DFT results

[DFT-r2SCAN] TaV2Si6 (space group C222), at 5 GPa: theoretical band gap E_g = 0.00 eV
[PBEsol+D3(BJ)] Sb4N6Se (space group Pnnm): theoretical band gap E_g = 0.23 eV
[DFT-PBEsol] hexagonal AuCuFe2O4 (space group P-6m2) (remark: doubtful: it relaxed to a cell whose proportions differ from the given one's by over 8%): theoretical band gap E_g = 0.00 eV
[PBE0] orthorhombic Ca3SiO (space group Pnma): theoretical band gap E_g = 1.23 eV [measured: band gap 0.87 eV (powder, diffuse reflectance)]
[GW (G0W0@HSE06)] Ge2H6O2S (space group Cmcm): theoretical band gap E_g = 5.69 eV
[WC] rhombohedral MgGaSbS (space group R3m): theoretical band gap E_g = 0.93 eV
[DFT (LDA)] Na4C4P3N (space group Pmm2): theoretical band gap E_g = 1.83 eV
[MS0] rhombohedral Y2C (space group R-3m): theoretical band gap E_g = 0.00 eV [measured: band gap 0 eV (metallic, no gap)]
[evGW0@r2SCAN] cubic Hf3TiO8 (space group Pm-3m): theoretical band gap E_g = 3.45 eV
[rVV10] rhombohedral CaMgPH (space group R-3m), +2% (0001) biaxial strain: theoretical band gap E_g = 1.33 eV
[r2SCAN+D3(BJ)] tetragonal Nb3Se2 (space group I4/mmm), +3% biaxial strain in (001), no Poisson relaxation: theoretical band gap E_g = 0.00 eV
[DFT-HSE06] PuIn3 (space group Pm-3m) (remark: not the ground state): theoretical band gap E_g = 0.00 eV
[vdW-DF3-opt2] tetragonal CuGeOS (space group P4/nmm): theoretical band gap E_g = 0.00 eV
[DFT-HSE06] hexagonal Sc3P2Bi (space group P63/mmc), uniaxial strain ε = -4.5% along [0001]: theoretical band gap E_g = 0.00 eV
[DFT-HSE06] mawsonite Cu6Fe2SnS8, +3% biaxial strain in (001), no Poisson relaxation (remark: not the ground state): theoretical band gap E_g = 0.00 eV
[DFT-HSE06] trigonal Pb5SnS3Te3 (space group P3m1), uniaxially strained by +2.4% along [0001], zero transverse strain: theoretical band gap E_g = 0.79 eV
[DFT-HSE06] tetragonal Ba2Cd4InSi3 (space group P-4m2): theoretical band gap E_g = 0.00 eV
[DFT-HSE06] hexagonal MoWN4 (space group P-6m2), +1% (11-20) biaxial strain: theoretical band gap E_g = 1.35 eV
[DFT-HSE06] tetragonal WZnSi2 (space group I-4m2): theoretical band gap E_g = 0.00 eV
[DFT-PBEsol] tetragonal Ca2Ag8BiSb (space group P-4m2), [100], [001] shear strain component = +4.5%: theoretical band gap E_g = 0.00 eV
[HSE06+D3] rhombohedral BiOF (space group R-3m), [1-100], [0001] shear strain component = +1.5%: theoretical band gap E_g = 4.30 eV [measured: unstrained BiOF (P4/nmm): band gap 3.6 eV (direct)]
[AM05] tetragonal Li2SrGeSe4 (space group I-42m): theoretical band gap E_g = 1.49 eV
[DFT-r2SCAN] monoclinic Nb3VS10 (space group Pm): theoretical band gap E_g = 0.83 eV
[M06-SX] tetragonal Pb2Mg2SSe3 (space group P4mm), +1.5% (110) biaxial strain: theoretical band gap E_g = 1.70 eV